First-principles data

formula  symmetry  case  functional  remark  result  experiment
tetragonal Fe2B  -  16 GPa  r2SCAN meta-GGA  -  average DOS within approximately ±0.2 eV of the Fermi level 0.488 states/eV per atom; spin polarization near the Fermi level -37.56 %; largest atomic spin magnetic moment 2.378 μ_B  Fe2B (tetragonal CuAl2-type, I4/mcm) at ambient pressure: ordered moment 1.9 μB (for Fe)
GaLaSiN  No. 129  -  GGA-PBEsol  -  average DOS within approximately ±0.2 eV of the Fermi level 0.428 states/eV per atom  -
In2La3  No. 71  -3.6% (010) biaxial strain  r²SCAN+SOC  -  average DOS within approximately ±0.2 eV of the Fermi level 0.727 states/eV per atom; E_strain 18.99 meV/atom; direction-averaged in-plane stress σip (positive for tension) -2.757 GPa  -
fluorite-type LaH2  No. 225  +3% biaxial strain in (110), no Poisson relaxation  GGA-PBEsol  -  average DOS within approximately ±0.2 eV of the Fermi level 0.338 states/eV per atom; average Fermi velocity 4.848 10⁵ m/s; free-carrier plasma energy averaged over all directions 3.766 eV; orientation-averaged ρλ product 17.56 10⁻¹⁶ Ω m²; E_strain 12.57 meV/atom; direction-averaged in-plane stress σip (positive for tension) 4.322 GPa  LaH2 (Fm-3m): plasma energy 3.88 eV (film, ellipsometry)
AlTiMg2  No. 123  -  r²SCAN+SOC  -  average DOS within approximately ±0.2 eV of the Fermi level 0.544 states/eV per atom  -
Zr6Si2Al  No. 189  -  HSE06 hybrid DFT  -  average DOS within approximately ±0.2 eV of the Fermi level 0.659 states/eV per atom  -
Cu3WMg2  No. 123  -  SOGGA  -  average DOS within approximately ±0.2 eV of the Fermi level 0.428 states/eV per atom  -
Cu4BaAs2  No. 65  -  r²SCAN+SOC  -  average DOS within approximately ±0.2 eV of the Fermi level 0.377 states/eV per atom  -
Ni2Sr2Si5Ge  No. 38  4 GPa  r²SCAN+rVV10  -  average DOS within approximately ±0.2 eV of the Fermi level 0.279 states/eV per atom  -
PdNi3  No. 139  -  r²SCAN+SOC  -  average DOS within approximately ±0.2 eV of the Fermi level 1.303 states/eV per atom; largest atomic spin magnetic moment 0.824 μ_B; maximum absolute local orbital moment 0.060 μ_B  -
In2CuCa  No. 63  0.5 GPa  HSE06 hybrid DFT  -  average DOS within approximately ±0.2 eV of the Fermi level 0.265 states/eV per atom  -
Al2NiIr2Zr3Mg  No. 38  -  DFT-LDA  -  average DOS within approximately ±0.2 eV of the Fermi level 0.607 states/eV per atom  -
Hg3Sb2I2  No. 2  -  r²SCAN+D3(BJ)  -  average DOS within approximately ±0.2 eV of the Fermi level 0.062 states/eV per atom  -
GaYH6  No. 166  +2% (0001) biaxial strain  HSE06 hybrid DFT  -  average DOS within approximately ±0.2 eV of the Fermi level 0.042 states/eV per atom; E_strain 3.612 meV/atom; direction-averaged in-plane stress σip (positive for tension) 3.323 GPa  -
α-Sn  Fd-3m  +3% biaxial strain in the (001) plane  PBEsol+D3(BJ)  -  average DOS within approximately ±0.2 eV of the Fermi level 0.079 states/eV per atom; E_strain 11.01 meV/atom; direction-averaged in-plane stress σip (positive for tension) 1.689 GPa  -
TiSc2S4  No. 65  -  GGA-PBEsol  -  average DOS within approximately ±0.2 eV of the Fermi level 0.612 states/eV per atom; G_VRH 54.44 GPa; Hill Young's modulus EH 134.3 GPa; Poisson's ratio (Voigt–Reuss–Hill average) 0.234; polycrystalline longitudinal sound velocity 6.761 km/s; transverse sound velocity vt of the polycrystalline aggregate 3.985 km/s  -
CoYLa  No. 71  -  DFT-LDA  doubtful: the average over energy may be far from the value at the Fermi level itself, and can even change the other way  average DOS within approximately ±0.2 eV of the Fermi level 0.949 states/eV per atom  -
Ge3S3Se2Te  No. 156  -  DFT-LDA  -  average DOS within approximately ±0.2 eV of the Fermi level 0.327 states/eV per atom  -
Ni5Ti  No. 65  -  GGA-PBEsol  -  average DOS within approximately ±0.2 eV of the Fermi level 1.050 states/eV per atom  -
L12 TaRh3  Pm-3m  -  HSE06 hybrid DFT  -  average DOS within approximately ±0.2 eV of the Fermi level 0.346 states/eV per atom; average Fermi velocity 7.016 10⁵ m/s  -
Lu3MgO  No. 221  -  DFT-LDA  doubtful  average DOS within approximately ±0.2 eV of the Fermi level 0.481 states/eV per atom  -
La3Ga2  I4/mmm  -  GGA-PBEsol  -  average DOS within approximately ±0.2 eV of the Fermi level 1.056 states/eV per atom; free-carrier plasma energy averaged over all directions 4.396 eV; unscreened plasma energy in the basal plane 4.910 eV; bare c-axis plasma frequency ωp,c 3.126 eV; orientation-averaged ρλ product 11.79 10⁻¹⁶ Ω m²; in-plane ρ0 × λ (⊥ c) 9.391 10⁻¹⁶ Ω m²  -
NiFeSi2  No. 123  -  r²SCAN+SOC  -  average DOS within approximately ±0.2 eV of the Fermi level 0.285 states/eV per atom; largest atomic spin magnetic moment 1.362 μ_B; maximum absolute local orbital moment 0.012 μ_B  -
Co2ZrSb2  No. 139  -  HSE12  doubtful: it relaxed to a cell whose proportions differ from the given one's by over 8%  average DOS within approximately ±0.2 eV of the Fermi level 0.373 states/eV per atom; spin polarization near the Fermi level -16.54 %; largest atomic spin magnetic moment 1.525 μ_B  -